Simulation summary

MACE-MPA-0 (machine-learned potential) predicts that Rh3TaTi2 (space group P4/mmm, tetragonal) has a V/N of 15 A^3/atom.
vdW-DF-cx predicts that a slab model of the (0001) surface of ZnPt6La2 (about 12 Å thick (on the ordered crystal's own axes), with Pd for the outermost Pt) has a WF of 4.7 eV.
PBEsol+DMFT predicts that Ta3Ir2PdGaAl2 (space group Amm2) has a highest long-lived on-site d-electron moment in the paramagnetic (PM) phase of 0.019 μB, a largest instantaneous d-shell magnetic moment of 0.774 μB and a mass enhancement m*/m of 1.002.
hybrid DFT (HSE06) gives InPO4 (space group I-4, tetragonal) a calculated electronic band gap of 5.3 eV. Measurements on InPO4 (Cmcm) find a band gap of 3.8 eV.
hybrid DFT (HSE06) gives the neutral Mg self-interstitial (Mg_i) in TiMg7H16 (space group Fm-3m, cubic) (24-atom cell, from the pure elements) (remark: doubtful: it includes the strain energy of another functional's geometry) an energy of formation of 3.4 eV.
HISS gives ordered In0.2Ga0.2Al0.6Sb (space group R3m, rhombohedral) a calculated smallest direct gap of 1.085 eV and a reciprocal of the direction-averaged inverse hole effective mass of 0.191 m_e.
vdW-DF3-opt2 gives ordered Ta0.5Nb0.5Pd3 (space group P-6m2, hexagonal) a formation energy of -0.4 eV per atom.
GFN1-xTB (tight binding) gives a neutral W vacancy (site 2 of 2) in NbW2S3Se3 (space group P3m1) (36-atom cell) (remark: doubtful: it relaxed to a cell whose proportions differ from the given one's by over 8%) a density of states within about 0.4 eV of the Fermi energy of 0.587 states/eV per atom.
DFT-LDA gives a (101)-oriented surface of NiV (space group P4/nmm, tetragonal) (10.3 Å film) a density of states within about 0.2 eV of the Fermi energy of 1.229 states/eV per atom.
mBEEF gives NbTiZr4N6 (space group P3m1, trigonal) a density of states within about 0.4 eV of the Fermi energy of 0.374 states/eV per atom.
rev-vdW-DF2 gives a neutral Sn monovacancy (V_Sn) (next to 4 S and 2 Te) in SnHfS2Te2 (space group Cm, monoclinic) (36-atom cell, from the pure elements) (remark: doubtful: it includes the strain energy of another functional's geometry) an energy of formation of 2.0 eV.
HSEsol gives the (100) surface of Ga2Al3N5 (space group C2/m) (9.8 Å film) an electron affinity χ of 2.4 eV.
r2SCAN+D4 predicts that the neutral F interstitial (F_i) in FrIBrCl (space group R3m, rhombohedral) (32-atom cell) has a total spin moment per cell of 1 μB and a largest on-site spin moment of 0.306 μB.
PET-OMat-S (machine-learned potential) predicts that zincblende ScN (space group F-43m, cubic) has a V/N of 15 A^3/atom. When ScN (Fm-3m) is measured, the volume is 10.94 Å³/atom (diffraction).
DFT (PBEsol) predicts that a neutral Cu monovacancy (V_Cu) in CuCo7 (space group Fm-3m, cubic) (32-atom cell) (remark: doubtful) has a total spin moment per cell of 45.82 μB.
DFT (r2SCAN) gives PdTiSi (space group Pnma, orthorhombic) an a of 6.335 angstrom, a b-axis lattice constant of 3.770 angstrom and a lattice parameter c of 7.385 angstrom. When PdTiSi (Pnma) is measured, a = 6.324, b = 3.779, c = 7.394 Å (quoted from experiment, on the paper's own axes).
HSEsol gives Co2RuMo3Si3 (space group P3m1, trigonal) a density of states within about 0.2 eV of the Fermi energy of 0.413 states/eV per atom.
hybrid DFT (HSE06) predicts that a (0001)-oriented surface of Ta (space group P63/mmc, hexagonal) (5.0 Å film) has a calculated electronic band gap of 0.0 eV. In experiments on bulk Ta (phase not stated), the band gap is 0 eV (a metal, no gap).
hybrid DFT (HSE06) predicts that a (010)-oriented surface of YBa2S3 (space group C2/m, monoclinic) (18.9 Å film) has a density of states within about 0.2 eV of the Fermi energy of 0.283 states/eV per atom.
DFT (r2SCAN) predicts that Al8Cr (space group I4/mmm, tetragonal) has an a of 8.427 angstrom and a lattice parameter c of 3.950 angstrom.
vdW-DF3-opt2 gives a neutral Zr monovacancy (V_Zr) in PdZrSi (space group Pnma, orthorhombic) (24-atom cell) a calculated HOMO-LUMO gap of 0.000 eV.
PET-OMat-S (machine-learned potential) gives Ta4Mn (space group I4/m) a V/N of 17 A^3/atom.
DFT-LDA predicts that V3Mo (space group Fm-3m) has a density of states within about 0.4 eV of the Fermi energy of 1.400 states/eV per atom.
DFT (r2SCAN) predicts that a substitutional Te impurity at the Bi site (Te_Bi) in Bi2AgIrO8 (space group P2/m, monoclinic) (1 in 4) (remark: doubtful) has a substitution energy of -0.3 eV.
DFT (r2SCAN) gives a substitutional Bi impurity at the Sb site (Bi_Sb) (next to 2 B and 2 Ga) in Ga4BAs3Sb2 (space group Cm, monoclinic) (1 in 10) a calculated widest band gap in the vicinity of the Fermi level of 0.542 eV and a calculated HOMO-LUMO gap of 0.542 eV.
PET-OMat-S (machine-learned potential) predicts that a substitutional Ca impurity at the Ba site (Ca_Ba) (17-fold site) in Ga3Ag8Ba3 (space group P-1, triclinic) (1 in 6) has a substitution energy of -0.2 eV.
v2-sregTM gives a (110)-oriented surface of SnPdRhHf (space group F-43m, cubic) (6.9 Å film) a WF of 4.2 eV.
DFT (PBEsol) predicts that a (100)-oriented surface of Co3Si (space group I4/mmm, tetragonal) (7.1 Å film) has a calculated electronic band gap of 0.0 eV. In experiments on bulk Co3Si (phase not stated), the band gap is 0 eV (metallic, no gap).
DFT (r2SCAN) gives a neutral He interstitial in Pt2CuAl (space group P4/mmm) (32-atom cell, from the pure elements) an energy of formation of 4.3 eV.
DFT (PBEsol) predicts that a substitutional In impurity at the Ge site (In_Ge) in CuZrGe (space group I4/mmm, tetragonal) (1 in 10) has a density of states within about 0.4 eV of the Fermi energy of 0.389 states/eV per atom.
DFT-LDA gives Al3Cu2Ru (space group P4/mmm, tetragonal) a density of states within about 0.2 eV of the Fermi energy of 0.198 states/eV per atom.
DFT-LDA gives the (001) surface of Y2Zr2N3 (space group C2/m) (11.1 Å film) a WF of 3.7 eV.